Computed values

With GGA-PBEsol, we obtain for CsCl-type AgLi a density of 6.268 g/cm³, a mean distance to the nearest neighbour of 2.703 Å, a lattice constant a of 3.122 Å and a mean distance from the Ag site to its 8 nearest neighbours of 2.703 Å. As measured, it has a density of 5.99 g/cm³ (CsCl type) and a = 3.168 Å (X-ray diffraction).

Calculations on simple cubic bismuth with GGA-PBE yield a density of 9.877 g/cm³, a mean distance to the nearest neighbour of 3.275 Å, a lattice constant a of 3.275 Å and a mean distance from the Bi site to its 6 nearest neighbours of 3.275 Å. In the lab, Bi (A7, R-3m) shows a density of 9.8 g/cm³ (293 K).